First-principles data

- NiRh₄Sr₂Sb₃ (space group #21), Pt_{Rh} defect (site 2 of 3), 1/12 substitution: PET-OMat-S (machine-learned potential) substitution energy E_sub 0.1 eV
- (100) La₄CaTe₅ surface (space group #139), 9.0 Å slab: r2SCAN mean distance to the closest neighbouring atom 3.155 Å, z_max − z_min of the slab's atomic positions 7.160 Å, shortest interatomic distance d_min 3.045 Å
- BaLaNO (space group R3m): M06 calculated widest band gap in the vicinity of the Fermi level 2.657 eV, calculated highest occupied to lowest unoccupied eigenvalue gap 2.657 eV
- CuPt₇ (space group #225), Pb_{Pt} defect (next to 2 Cu and 10 Pt), 14.3% Pb-doped: r2SCAN electronic DOS in a window of about ±0.4 eV centered on the Fermi energy 0.681 states/eV per atom
- Ba2SrCaP2O (space group Immm): optB88-vdW θ_D from elastic constants 310.3 K
- (110) AlCo₂Si surface (space group #225), 7.9 Å slab: PBEsol surface formation energy 1.8 J/m^2
- Ba2ZnSn (space group P21/m), Sb substituting for Sn, 1 in 8: HSE06 (remark: doubtful: it includes the strain energy of another functional's geometry) substitution energy E_sub -0.9 eV
- GaY₂Si₂, (100) surface slab, ca. 8 Å thick, in the ordered crystal's own setting, outermost Y sites occupied by La: PBEsol electronic DOS in a window of about ±0.2 eV centered on the Fermi energy 0.707 states/eV per atom
- GaAl₁₁Cu₆Ir₆ (space group #8), two widely spaced dopants: r2SCAN (remark: doubtful: the cells may differ in a second way, such as a distortion that only some of them made, so their differences needn't come from the stated change) pairwise interaction energy ΔE_int (positive = repulsive) 0.008 eV
- Cd5Se3Te2 (space group Cm), P substituting for Te (site 1 of 2), 1 in 6: r2SCAN (remark: doubtful) calculated widest band gap in the vicinity of the Fermi level 0.445 eV; vs observed: CdSe0.6Te0.4 (hexagonal, P63mc): band gap 1.55 eV (film, optical absorption)
- NbPt2Al5 (space group Fmmm): r2SCAN electronic DOS in a window of about ±0.4 eV centered on the Fermi energy 0.378 states/eV per atom
- AgPdS₄ (space group #13): PBEsol lowest q = 0 optical phonon frequency ν_opt (minus sign if imaginary) 50.83 cm⁻¹
- D019 Co₃Mo (space group #194), vanadium-on-Mo substitution, 1/6 substitution: SevenNet-l3i5 (machine-learned potential) substitution energy E_sub -0.3 eV
- WB₂ (space group #166), neutral Oᵢ defect, supercell of 36 atoms: r²SCAN+rVV10 electronic DOS in a window of about ±0.4 eV centered on the Fermi energy 0.178 states/eV per atom
- MgCdZnSe3 (space group Imm2), (010) surface, 8.3 Å film: PBEsol+D3(BJ) calculated bandgap 1.8 eV
- YI3, sheet: vdW-DF-cx calculated widest band gap in the vicinity of the Fermi level 3.087 eV, calculated highest occupied to lowest unoccupied eigenvalue gap 3.087 eV
- MoTi (space group #221): PET-OMat-S (machine-learned potential) volume 16 Å3/atom
- (101) CdAg₂I₄ surface (space group #121), 22.7 Å slab: LDA (remark: doubtful: it includes the strain energy of another functional's geometry) surface formation energy 0.1 J/m^2
- W6PdIr (space group Pm-3): PET-OMat-S (machine-learned potential) bulk modulus B 277 GPa
- MnY₂Se₄ (space group #141), S_{Se} defect, 1/16 substitution: HSE06 calculated widest band gap in the vicinity of the Fermi level 1.680 eV, calculated highest occupied to lowest unoccupied eigenvalue gap 1.680 eV, M_tot per cell 20 μ_B, max. atomic spin moment m_s 4.594 μ_B
- Ti₃TaP₄ (space group #5): SOGGA (remark: doubtful: it includes the strain energy of another functional's geometry) mixing enthalpy with respect to I41md TiP and I41md TaP 4.688 meV per atom
- orthorhombic CuGeO3 (space group Pmma), Ni substituting for Cu, 1 in 6: r²SCAN+rVV10 (remark: not the ground state) substitution energy E_sub -0.6 eV
- Nb₃TaAs₂P₂ (space group #1), W_{Nb} defect (next to 2 As and 4 P), 1/9 substitution: r2SCAN substitution energy E_sub 1.5 eV
- (11-20) Al₃InSb₄ surface (space group #160), 8.8 Å slab: r2SCAN calculated E_g^dir 1.462 eV
- (100) GaCuPt₄ surface (space group #12), 22.0 Å slab: r2SCAN electronic DOS in a window of about ±0.2 eV centered on the Fermi energy 0.560 states/eV per atom
- Mo₁₄NbTi (space group #65), neutral v_{Mo} defect (site 6 of 6), supercell of 32 atoms: optB88-vdW electronic DOS in a window of about ±0.4 eV centered on the Fermi energy 0.663 states/eV per atom
- La2IrAu3Ga4 (space group P-4m2), neutral Ga vacancy (site 1 of 3), 30-atom cell: PBEsol electronic DOS in a window of about ±0.4 eV centered on the Fermi energy 0.606 states/eV per atom
- ZrGe₃S₂Se₆ (space group #1): rev-vdW-DF2 D_calc 5.068 g/cm3, mean distance to the closest neighbouring atom 2.489 Å, lattice constant a 6.224 Å, b-axis lattice constant 7.323 Å, lattice constant c 7.326 Å, mean separation ⟨d⟩ between zirconium and its 6 closest neighbors 2.653 Å
- Ta5WAl2C4 (space group P-3m1), neutral Ta interstitial, 48-atom cell: HSE06 (remark: doubtful: the cells may differ in a second way, such as a distortion that only some of them made, so their differences needn't come from the stated change) electronic DOS in a window of about ±0.4 eV centered on the Fermi energy 0.239 states/eV per atom
- ScPO₃ (space group #160): SOGGA11 (remark: doubtful) hole conductivity effective mass (directional harmonic mean) 6.954 m₀
- AgLaBaS₃ (space group #11): DD-RSH-CAM calculated widest band gap in the vicinity of the Fermi level 2.806 eV, calculated highest occupied to lowest unoccupied eigenvalue gap 2.806 eV
- Ge₃Te₄ (space group #12): r2SCAN E_f 0.0 eV/atom